Q: What does r²SCAN give for WSbO<sub>4</sub> (space group Pnc2) (fixed WBiO<sub>4</sub> cell)?
A: The electronic density of states near the Fermi level (within about 0.4 eV) is 0.282 states/eV per atom and the largest normal-mode wavenumber at the simulation cell's Brillouin-zone center is 975.7 cm^-1.

Experimentally, Pd2Si (P-62m) has a formation enthalpy of -240 kJ/mol (298 K).
Task: estimate the optB86b-vdW result for dipalladium silicide (space group P4/nmm).
Answer: formation enthalpy -0.61 eV atom⁻¹

Q: What does PET-OMat-S (machine-learned potential) give for V<sub>4</sub>Fe<sub>3</sub>W (space group Im-3m)?
A: The volume is 12.7 Å³ per atom.

Task: estimate the r²SCAN-L result for La2GaCu3O6 (space group C2/m) (remark: doubtful: it includes the strain energy of another functional's geometry).
Answer: formation enthalpy -2.05 eV atom⁻¹

Q: What does r²SCAN give for CuAgIn2Se2Te2 (space group P1)?
A: The formation enthalpy is -0.45 eV atom⁻¹.

Task: estimate the r²SCAN+rVV10 result for CaRuO4 (space group I41/a) (+1% biaxial strain in the (001) plane).
Answer: maximum local spin moment 0.904 Bohr magnetons, strain energy 1.443 meV atom⁻¹ and mean biaxial stress (tension positive) 1.797 GPa

Task: estimate the HSE03 result for Ba<sub>2</sub>Au<sub>2</sub>Zn (space group Immm).
Answer: electronic density of states near the Fermi level (within about 0.2 eV) 0.413 states/eV per atom

Q: What does GW (G0W0 from r²SCAN) give for SrGaH<sub>5</sub> (space group P2<sub>1</sub>) (fixed BaGaH<sub>5</sub> cell)?
A: The calculated lowest direct bandgap is 5.505 eV.

Task: estimate the GGA-PBEsol result for AlB<sub>4</sub>N<sub>5</sub> (space group I-4).
Answer: lowest zone-center optical phonon frequency (negative if imaginary) 450.9 cm^-1, direction-averaged optical dielectric constant 4.737, κ<sub>l</sub>,avg (300 K) 180.8 W m-1 K-1, basal-plane (⊥ c) lattice thermal conductivity at room temperature 180.7 W m-1 K-1, lattice thermal conductivity κ<sub>L</sub> along c at room temperature 181.2 W m-1 K-1 and average κ<sub>L</sub> at room temperature (isotopically pure) 195.2 W m-1 K-1

Task: estimate the rVV10 result for Zn2SnSe4 (space group I-4) (at 6 GPa).
Answer: volume 23.5 Å³ per atom

Task: estimate the r²SCAN result for Ca3Sn (space group Pm-3m).
Answer: electronic density of states near the Fermi level (within about 0.2 eV) 0.325 states/eV per atom

Q: What does r²SCAN give for RbKPtC<sub>2</sub> (space group P3m1) (remark: doubtful)?
A: The m<sub>h</sub>* (harmonic average over directions) is 0.461 mₑ.

Q: What does AM05 give for AsLi2Rb (space group Fm-3m) (remark: without LO-TO splitting)?
A: The highest optical phonon frequency at Γ is 240 cm^-1.

Task: estimate the r²SCAN result for MgZrAuAg (space group F-43m).
Answer: unit-cell edge length a 6.691 Å, crystal density 9.320 g/cm³ and mean NN distance 2.897 Å

Task: estimate the GGA-PBEsol result for TiAg<sub>3</sub> (space group P6<sub>3</sub>/mmc) (ε<sub>biax</sub> = +1% in the (0001) plane).
Answer: perpendicular strain ε<sub>⊥</sub> along the (0001) normal -0.741 %

Task: estimate the AM05+U result for MgTlInZnF<sub>6</sub> (space group F-43m).
Answer: m<sub>e</sub>* 0.43 mₑ

Q: What does rVV10 give for Cu5Al3 (space group Cmmm) (remark: doubtful: it includes the strain energy of another functional's geometry)?
A: The formation enthalpy is -0.17 eV atom⁻¹.

Task: estimate the GGA-PBEsol result for cubic rubidium magnesium trichloride (+1% biaxial strain in (110), no Poisson relaxation).
Answer: lowest zone-center optical phonon frequency (negative if imaginary) 61.07 cm^-1, direction-averaged optical dielectric constant 2.891 and n<sub>avg</sub> (long-wavelength limit, mean over directions) 1.700

Task: estimate the GGA-PBEsol result for In<sub>3</sub>PAsSb (space group P3m1) (remark: without LO-TO splitting).
Answer: highest optical phonon frequency at Γ 295 cm^-1

Q: What does LDA (VWN) give for SrSnS<sub>3</sub> (space group R-3c)?
A: The calculated band gap E<sub>g</sub> is 0.44 eV.

Measurements on unstrained GaN (P63mc) find a highest zone-centre phonon of 692 cm⁻¹ (300 K, inelastic x-ray scattering).
Task: estimate the GGA-PBEsol result for hexagonal gallium mononitride ([1-100] axis strained uniaxially by +2.4%) (remark: without LO-TO splitting).
Answer: highest optical phonon frequency at Γ 670 cm^-1

Task: estimate the HSE result for Zr2MoAu (space group P4/mmm) (+1.5% shear strain between [100] and [001]).
Answer: electronic density of states near the Fermi level (within about 0.2 eV) 0.607 states/eV per atom, average Fermi velocity 4.689 10⁵ m/s, strain energy 0.073 meV atom⁻¹ and shear stress 0.298 GPa

Q: What does PBEsol+D3(BJ) give for Sn<sub>5</sub>GeSi<sub>3</sub>C<sub>3</sub> (space group Cm) (ε<sub>biax</sub> = -1% in the (010) plane)?
A: The electronic density of states near the Fermi level (within about 0.4 eV) is 0.117 states/eV per atom.

Task: estimate the GGA-PBEsol result for NaLi<sub>2</sub>BiBr<sub>6</sub> (space group R-3) (ε<sub>biax</sub> = +2.25% in the (0001) plane).
Answer: low-frequency dielectric constant 11.5